First-principles data

marcasite-type OsAs₂, using the r²SCAN-relaxed structure by PBE0 -> calculated least direct gap 2.26 eV
monoclinic Sm₂Mn₃Sb₄S₁₂ (C2/m) by rVV10 -> volume 22.5 Å³/atom; vs expt.: volume 22.05 Å³/atom (293 K, diffraction)
Co2TiGa (Fm-3m) by r²SCAN -> formation energy -0.51 eV/atom; vs expt.: formation enthalpy -217 kJ/mol (give or take 0.027, at 298 K, by direct synthesis calorimetry)
NbCo3 (P63mc) by r²SCANh -> volume 12.8 Å³/atom
tetragonal BaMn₂Sb₂ (I4/mmm) by BLYP -> longitudinal speed of sound 3.10 km/s, transverse speed of sound 1.65 km/s, Debye temperature 175 K; vs expt.: Debye temperature 207 K (tetragonal ThCr2Si2-type, calorimetric, PPMS calorimetry)
Mn5Si3O12 (Ia-3d) by r²SCAN0 (remark: in the listed cell's axes, as a mean over any domains of the calculated C2/c structure) -> elastic constant C11 254 GPa, elastic constant C12 121 GPa, elastic constant C13 121 GPa, elastic constant C33 254 GPa, elastic constant C44 63.5 GPa, elastic constant C66 63.5 GPa
δ-Er2S3 (P21/m), on the r2SCAN structure by G₀W₀@PBE (remark: 4f levels left out) -> calculated band gap 2.68 eV; vs expt.: band gap 2.58 eV (monoclinic, single crystal)
Dy₃Ga₅O₁₂ garnet by RPBE -> lattice constant a 12.528 Å; vs expt.: a = 12.306 Å (300 K, diffraction)
Tl₃AsS₄ fangite by r²SCAN+D3 (remark: D3 may have made this false) -> volume 28.9 Å³/atom; vs expt.: volume 27.39 Å³/atom (diffraction)
hexagonal Pt₂B (P6₃/mmc) by r²SCAN -> net magnetic moment 0.00 μB/atom
BaNiF4 (Cmc21) by revPBE+D3 -> volume 15.2 Å³/atom; vs expt.: volume 14.59 Å³/atom (296 K, diffraction)
BiCu3S3 (P212121) by BLYP (remark: without LO-TO splitting) -> highest zone-center phonon frequency 303 cm-1; vs expt.: BiCu3S3 (P212121): highest zone-centre phonon 331 cm⁻¹ (film, Raman)
powellite (CaMoO₄) by PET-MAD (a learned potential that was trained on r²SCAN), at its own relaxed structure and not DFT's -> formation energy -2.75 eV/atom; vs expt.: formation enthalpy -1546 kJ/mol (298 K, Kubaschewski's thermochemical tables)
pyrope (Mg₃Al₂Si₃O₁₂) by revPBE -> elastic constant C33 253 GPa, elastic constant C44 77.0 GPa, elastic constant C66 77.0 GPa; vs expt.: C44 92 GPa (pyrope, single crystal, 298 K, adiabatic)
rock-salt SmTe (Fm-3m), 4f electrons treated as valence by B3LYP -> bulk modulus 31 GPa; vs expt.: bulk modulus 40 GPa (cubic)
CsCeCdSe3 (Cmcm) by PBE+D3 -> net magnetic moment 0.17 μB/atom
jeppeite (K₂Ti₆O₁₃), using the r²SCAN-relaxed structure by HISS -> calculated least direct gap 5.31 eV; vs expt.: band gap 3.5 eV (powder)
orthorhombic Sb2Se3 (Pnma) by PBE+D3 -> calculated least direct gap 0.84 eV; vs expt.: smallest direct gap 1.22 eV
monoclinic CuO by r²SCAN+U (remark: the highest polar mode's) -> TO phonon at Γ 547 cm⁻¹
cubic Cu₃CdTi₄O₁₂ (Im-3) by PBE+D3 -> static dielectric constant 248.0
rock-salt KBr (Fm-3m) by PET-OMAD, harmonic, on a structure that the potential relaxed and DFT didn't (remark: without LO-TO splitting) -> highest zone-center phonon frequency 110 cm-1; vs expt.: KBr (Fm-3m): highest zone-centre phonon 115 cm⁻¹ (film, far-infrared transmission)
bismuthinite (Bi₂S₃) (Pnma) by MS2 -> formation energy -0.38 eV/atom; vs expt.: formation enthalpy -143.1 kJ/mol, or -0.2966 eV/atom (bismuthinite)
beta-NaFeO2-type ZnGeN₂ by B3LYP -> volume 11.7 Å³/atom; vs expt.: volume 11.40 Å³/atom (diffraction)
C14 ScFe₂ (P6₃/mmc) by PBE0 -> lattice constant a 5.128 Å, lattice constant c 8.206 Å; vs expt.: a = 4.953, c = 8.093 Å (C14 MgZn2 type, polycrystal, X-ray diffraction)